{"formula": "InGaZnO4", "sg": "R3m", "case": "-2% biaxial strain in the (0001) plane", "xc": "HSE", "theoretical E_gap [eV]": 2.98, "measured": "unstrained InGaZnO4 (R-3m): band gap 3.27 eV (powder, optical gap)"}
{"formula": "BN", "sg": "F-43m", "case": "+1.5% shear deformation between [110] and [001]", "xc": "PBEsol+D3", "total energy per atom referenced to zero strain [meV per atom]": 1.914, "shearing stress (τ) [GPa]": 6.938}